When CdBaPH in R-3m, rhombohedral is calculated with r²SCAN, the volume is 23 Å³ per atom. We ran r²SCAN on Sc2Mg2Ag in I4/mmm and found that its volume is 22 Å³ per atom. We ran r²SCAN on Zn2PdY3 in P4/mmm, tetragonal and found that its volume is 22 Å³ per atom. We ran r2SCAN+rVV10 on IrSF in R3m, rhombohedral and found that its volume is 16 Å³ per atom. We ran r²SCAN on CuPd4Ba2Ge3 in P-4m2, tetragonal and found that its volume is 21 Å³ per atom. When Cs2PaNpSe4 in P2/m is calculated with r2SCAN+rVV10, the volume is 33 Å³ per atom. When YRhPd2Ga4 in R-3m is calculated with r²SCAN, the volume is 17 Å³ per atom. When RhNi3As8 in P2/m, monoclinic is calculated with r²SCAN, the volume is 17 Å³ per atom. When LaPdAs2 in P4/nmm is calculated with r²SCAN, the volume is 22 Å³ per atom. When Cu2SeCl2 in C2/c is calculated with r²SCAN, the volume is 19 Å³ per atom. When InCoHf2 in C2/m, monoclinic is calculated with r²SCAN, the volume is 19 Å³ per atom. We ran r²SCAN on Ag3CuBa4 in Pmm2, orthorhombic and found that its volume is 36 Å³ per atom. When Sc7MnCl12 in R-3, rhombohedral is calculated with r²SCAN, the volume is 23 Å³ per atom. We ran r2SCAN+rVV10 on NpPdPbSe3 in P2_1/m, monoclinic and found that its volume is 26 Å³ per atom. We ran r²SCAN on HfTaSi in I4/mmm and found that its volume is 18 Å³ per atom. When Pd4Cu3LaO12 in Im-3, cubic is calculated with r2SCAN+U, the volume is 11 Å³ per atom. When LaAgSn2 in Cmcm is calculated with r²SCAN, the volume is 27 Å³ per atom. When Cs2AgYbCl6 in Fm-3m is calculated with r2SCAN+rVV10, the volume is 29 Å³ per atom. We ran r2SCAN+U on SrAg2PuCl8 in P-1 and found that its volume is 29 Å³ per atom. We ran r2SCAN+U on Np3RhTl2O12 in P1, triclinic and found that its volume is 18 Å³ per atom. When CeTl2CsCl6 in P2_1/c, monoclinic is calculated with r2SCAN+U, the volume is 36 Å³ per atom. We ran r²SCAN on U2CaO7 in R-3m, rhombohedral and found that its volume is 13 Å³ per atom. When CoCd2F6 in P4_2/mnm, tetragonal is calculated with r2SCAN+U, the volume is 14 Å³ per atom. When potassium dichloroiodate in P2_1/c, monoclinic is calculated with r2SCAN+rVV10, the volume is 32 Å³ per atom. Measurements on it find a volume of 33.47 Å³/atom (diffraction). We ran r2SCAN+rVV10 on Tm5CsTe8 in C2/m, monoclinic and found that its volume is 35 Å³ per atom. When Pb4BaS5 in Immm, orthorhombic is calculated with r2SCAN+rVV10, the volume is 27 Å³ per atom. We ran r²SCAN on Ga5Lu3 in Pnma, orthorhombic and found that its volume is 20 Å³ per atom. We ran r2SCAN+rVV10 on LiFr2AsS4 in Cmc2_1, orthorhombic and found that its volume is 31 Å³ per atom. We ran r2SCAN+rVV10 on In2YLiCl6 in P2_1/c, monoclinic and found that its volume is 26 Å³ per atom. We ran r2SCAN+rVV10 on GaSF in Pnnm and found that its volume is 17 Å³ per atom. We ran r²SCAN on CaAuGaAl in C2/m and found that its volume is 20 Å³ per atom. When RbCrC2O6 in R-3, rhombohedral is calculated with r2SCAN+U, the volume is 13 Å³ per atom.